Simulation summary

1. ordered Sn₀.₁₂₅Ge₀.₇₅Si₀.₁₂₅ (P3m1): PET-MAD-S 1.6 (machine-learned potential) atomic volume 24 Å^3/atom
2. Al3InP4 (Cm): r2SCAN meta-GGA atomic volume 22 Å^3/atom
3. Pb₄AsSbBr₂ (P2/m): r2SCAN meta-GGA atomic volume 32 Å^3/atom
4. Sc₃Al₂AgSe₈ (R3m): MACE-MPA-0 (machine-learned potential) atomic volume 24 Å^3/atom
5. Ba2N2I (C2/c): DFT (PBEsol) atomic volume 26 Å^3/atom
6. Sr₄PBiO (I4mm): r2SCAN meta-GGA atomic volume 29 Å^3/atom
7. LiCa₄B₃N₆ (Im-3m): SCAN+rVV10 atomic volume 13 Å^3/atom [experimental value: volume 12.86 Å³/atom (diffraction)]
8. Na₂HfBrI₅ (I4mm): r2SCAN+SOC atomic volume 46 Å^3/atom